Calculated properties

At the hybrid DFT (HSE06) level, ordered MgS0.5Te0.5 (Pmn2_1) (1.5 GPa) shows a theoretical bandgap energy of 2.83 eV. According to DFT (r2SCAN), LaIr (R-3m) (on the lattice of LaCo) has a theoretical bandgap energy of 0.00 eV. As measured, PbSnO3 (Fd-3m) has a band gap of 2.8 eV (powder, UV-vis diffuse reflectance). At the MS0 level, PbSnO3 (R-3) shows a theoretical bandgap energy of 3.31 eV. At the r2SCANh+SOC level, ordered InP0.5As0.25Sb0.25 (P3m1) shows a theoretical bandgap energy of 0.34 eV. According to HSE06+D3, copper(I) dicyanamide (CuC2N3) (Cmcm) (+2% equibiaxial strain in (001)) has a theoretical bandgap energy of 3.99 eV. At the N12 level, TiPdGe (P-62m) (uniaxial strain ε = +0.5% along [11-20]) shows a theoretical bandgap energy of 0.00 eV. According to hybrid DFT (HSE06), Sc2Zr2Ag (I4/mmm) has a theoretical bandgap energy of 0.00 eV. At the TASK level, MgAg2Al2 (C2/m) (+2.4% equibiaxial strain in (001)) shows a theoretical bandgap energy of 0.00 eV. At the r2SCAN+D3(BJ) level, magnesium iodide (MgI2) (R-3m) shows a theoretical bandgap energy of 3.88 eV. At the HISS level, In2TaAsO8 (Cmmm) shows a theoretical bandgap energy of 3.87 eV. At the hybrid DFT (HSE06) level, ordered MgSe0.5Te0.5 (P3m1) (-1% equibiaxial strain in (0001)) shows a theoretical bandgap energy of 2.60 eV. Experiment gives unstrained V3Au (A15, Pm-3n) a band gap of 0 eV (a metal, no gap). At the OFR2 level, A15 V3Au (Pm-3n) (-2.4% biaxial strain in the (001) plane) shows a theoretical bandgap energy of 0.00 eV.